Computed values

| crystal | symmetry | system | functional | result | observed |
|---|---|---|---|---|---|
| beta-ZrSi | Cmcm | -2% uniaxial strain along [001] | HSE06 hybrid DFT | mean atomic volume 17.3 Å³/atom | unstrained ZrSi (Cmcm): volume 17.49 Å³/atom (diffraction) |
| F₆MgRb₂Zn | Fm3̄m, cubic | - | DFT (PBEsol) | mean atomic volume 13.6 Å³/atom | - |
| BiO₆Pb₂Ru | Fm3̄m, cubic | lattice parameters set to Ba₂RuBiO₆ values | r2SCAN meta-GGA | magnetization M 0.30 μB per atom | - |
| Al₃GaP₄ | Pmm2, orthorhombic | - | DFT (PBEsol) | first-shell Ga bond distance (max.) 2.362 Å | - |
| EuNi₄Sb₂ | R3̄m, rhombohedral | - | MACE-MPA-0 (machine-learned potential) | mean atomic volume 17.8 Å³/atom | - |
| C₈H₂₆Al₂N₄ | P1̄, triclinic | ε_biax = +1% in the (001) plane | rVV10 | mean atomic volume 8.3 Å³/atom | - |
| AuBiCa | P6₃/mmc, hexagonal | - | SevenNet-0 (machine-learned potential) | mean atomic volume 28.1 Å³/atom | AuBiCa (F-43m): volume 26.80 Å³/atom (diffraction) |
| K₄NiPdS₄ | C2/m, monoclinic | ε_biax = -3.6% in the (001) plane | DFT (PBEsol) | mean atomic volume 21.8 Å³/atom | - |